DFT results

HSE06 gives Al1 P1 Si1 [R3m, rhombohedral] a computed smallest direct gap of 2.612 eV. HSE06 predicts that C5 Si4 Zr1 [P3m1, trigonal] (at the lattice parameters of TiSi4C5) has a computed smallest direct gap of 1.715 eV. HSE06 gives Al4 Ga1 N5 [Immm, orthorhombic] (uniaxial strain ∥ [010]: +1.5%) a computed smallest direct gap of 4.947 eV. LDA predicts that CdZn2Te3 [P3m1] has a computed smallest direct gap of 0.584 eV. HSE06 predicts that Al1 B1 Ga3 P5 [R3m, rhombohedral] (uniaxial strain ∥ [11-20]: -0.75%) has a computed smallest direct gap of 1.530 eV, a strain energy E_s of 0.494 meV per atom and a longitudinal stress in uniaxial tension (+) or compression (−) of -1.137 GPa. r2SCAN gives Sr2CdO3 [I4/mmm] (at 16 GPa) a computed smallest direct gap of 2.815 eV. GW (G0W0 from HSE06) gives KIrS2 [R3m] (+3% uniaxial strain along [0001]) a computed smallest direct gap of 2.563 eV. r2SCAN gives ilmenite-type ZnSnO3 [R-3] (-3% biaxial strain in the (0001) plane) a computed smallest direct gap of 2.441 eV. When unstrained ZnSnO3 (R-3) is measured, the band gap is 3.7 eV (powder, optical absorption). GW (G0W0 from HSE06) predicts that rhombohedral BTO (uniaxial strain ∥ [11-20]: +1%) has a computed smallest direct gap of 4.546 eV. Experimentally, unstrained BaTiO3 (tetragonal, P4mm) has a smallest direct gap of 3.13 eV (single crystal, 298 K, from k^2 extrapolation, optical absorption edge). GW (G0W0 from r²SCAN) predicts that Mo3 Te8 W1 [Imm2, orthorhombic] (+3% (010) biaxial strain, out-of-plane dimension fixed) has a computed smallest direct gap of 1.078 eV. GW (G0W0 from HSE06) gives 3R-molybdenum ditelluride a computed smallest direct gap of 1.580 eV. In experiments on MoTe2 (P63/mmc), the smallest direct gap is 1.06 eV (roughly, as the A exciton's energy, at an unstated temperature, by spectroscopic ellipsometry, on exfoliated multilayer flakes). LDA predicts that I1 K1 O6 Sr2 [R-3, rhombohedral] (+1.5% (11-20) biaxial strain, out-of-plane dimension fixed) has a computed smallest direct gap of 2.342 eV. PBEsol+D3(BJ) predicts that PbHg2ZnTe4 [P-4m2] has a computed smallest direct gap of 0.696 eV. vdW-DF2 predicts that Au1 Br2 Rb3 [Immm, orthorhombic] has a computed smallest direct gap of 3.421 eV. r²SCAN+rVV10 predicts that Al1 Se1 Si1 [R-3m, rhombohedral] has a computed smallest direct gap of 2.056 eV. HSE06 gives Al1 Ga3 O8 Zn2 [R-3m, rhombohedral] (biaxial ε_∥ = +3%, (0001) plane) a computed smallest direct gap of 4.295 eV.